At the DFT (PBE) level, BaAu (P-6m2, No. 187) shows a density of 7.33 g/cm^3, a decomposition energy ΔE<sub>d</sub> (compound minus competing phases) of 126 meV per atom, a cohesive energy of 3.08 eV atom⁻¹ and a density of states at the Fermi level of 1.39 per eV per atom.
At the r2SCAN meta-GGA level, RbBaScSi2O7 (P21/m) shows a calculated E<sub>g</sub> of 5.42 eV.
At the DFT (PBE) level, CCsP₂Ta₂ (P4/mmm, tetragonal) shows an atomic volume of 23.0 Å3/atom.
According to r2SCAN meta-GGA, TiTa<sub>2</sub>B<sub>6</sub> (P6/mmm, No. 191) has a net magnetization of 0.00 μB/atom.
According to r2SCAN+rVV10, Ba3InN (Pm-3m) (no spin) has a density of 5.26 g/cm^3, a cohesive energy of 3.36 eV atom⁻¹ and a density of states at the Fermi level of 1.323 per eV per atom.
At the r2SCAN meta-GGA level, CeNiBC (P4/nmm) shows a density of 7.34 g/cm^3, a decomposition energy ΔE<sub>d</sub> (compound minus competing phases) of -6 meV per atom, a cohesive energy of 6.11 eV atom⁻¹ and a density of states at the Fermi level of 0.94 per eV per atom.
At the DFT (PBE) level, NbRh3 (P63/mmc) shows an atomic volume of 14.7 Å3/atom. Measurements on NbRh3 (Pm-3m) find a volume of 14.43 Å³/atom (diffraction).
At the r2SCAN with spin-orbit coupling, ΔSCF scaled to measurement level, Na<sub>3</sub>ScBr<sub>6</sub> (P-31c, No. 163) shows a Bi³⁺ A-band absorption energy of 3.18 eV.
According to r2SCAN meta-GGA, a (001)-oriented surface of Ti<sub>5</sub>AlSb<sub>2</sub> (I4/mcm, No. 140) has a work function φ of 3.66 eV.
At the DFT (PBE) level, the CH<sub>2</sub>-bridged silicon dimer terminated by H<sub>2</sub>N (left) and Cl (right) shows an E<sub>strain</sub> + E<sub>steric</sub> of 0.71 eV per dimer and an ionisation energy of 4.63 eV.
According to r2SCAN meta-GGA, Na<sub>2</sub>HfO<sub>3</sub> (sodium hafnate) (C2/m, No. 12) has an E<sub>ST</sub> (hole) of 0.91 eV and a separation between the STH level and the top of the valence band of 2.53 eV.
At the r2SCAN meta-GGA level, a (10-12)-oriented surface of HfTi<sub>2</sub> (P6/mmm, No. 191) shows a specific surface energy of 2.12 J m-2.
According to HSE06 hybrid DFT, Ga<sub>2</sub>O<sub>3</sub> (gallium sesquioxide) (P-3m1, No. 164) has a calculated smallest direct band-gap energy E<sub>g</sub>,dir of 4.07 eV. When Ga2O3 (β, C2/m) is measured, the smallest direct gap is 4.9 eV (ARPES).
According to learned potential, on a structure that it relaxed and DFT didn't, a (0001)-oriented surface of Zr<sub>4</sub>As<sub>3</sub>Te<sub>2</sub> (P-3m1, No. 164) has an energy of adsorption of OOH from a machine-learning force field (MLFF) at the MLFF-relaxed geometry of 5.29 eV.
According to DFT (PBE), a (10-11)-oriented surface of LiLa<sub>2</sub>Ir<sub>3</sub> (R-3m, No. 166) has a specific surface energy of 1.20 J m-2.
According to r2SCAN meta-GGA, BaCu4Al (Cmmm) has a net magnetization of 0.00 μB/atom.
According to VASP (PBEsol with hybrid band edges), B-doped diamond (C) with a dopant concentration of 10^17.65 cm⁻³, annealed at 575 °C after growth at 1700 °C and a hydrogen pressure of 10^−3 bar (remark: hydrogen from H2 or its compound with the anion, whichever gives it the lower chemical potential) has a log10 of the free hole concentration p in cm⁻³ of 15.39, a log₁₀(solubility/cm⁻³) of 19.76 and a μ − μ<sub>sat</sub> of -1.51 eV.
At the DFT (PBE) level, BaRh<sub>2</sub>Si<sub>2</sub> (I4/mmm, No. 139) shows a net magnetization of 0.00 μB/atom.
At the HSE06+D3 level, Cu<sub>2</sub>ZnSiTe<sub>4</sub> (I-42m, No. 121) shows an E<sub>form</sub> of -0.23 eV atom⁻¹.
At the HSE06 hybrid DFT level, tetragonal AgI (P4/nmm) shows a calculated smallest direct band-gap energy E<sub>g</sub>,dir of 2.38 eV. In experiments on AgI (wurtzite, P63mc), the band gap is 2.8 eV (300 K).
According to HSE06 hybrid DFT, IrB<sub>3</sub>S<sub>3</sub> (Cmc2<sub>1</sub>, No. 36) has a calculated E<sub>g</sub> of 3.34 eV.
According to r2SCAN+rVV10, NbRhSb (Pnma, No. 62) has an E<sub>form</sub> of -0.40 eV atom⁻¹.
According to a learned potential, on a structure that the potential relaxed and DFT didn't, Dy<sub>6</sub>Ni<sub>16</sub>Ga<sub>7</sub> (Fm-3m, No. 225) has an equilibrium volume V<sub>0</sub> from ML force field relaxation only (no DFT relaxation) of 14.65 Å3/atom, a MLFF formation energy E<sub>form</sub> of the MLFF-optimised structure without DFT re-optimisation of -0.581 eV atom⁻¹ and a MLIP energy above competing phases (MLIP-relaxed structure, no DFT relaxation) of 0.0 meV per atom.
According to HSE06 hybrid DFT, PbThF<sub>8</sub> (Pc, No. 7) has a calculated E<sub>g</sub> of 4.33 eV.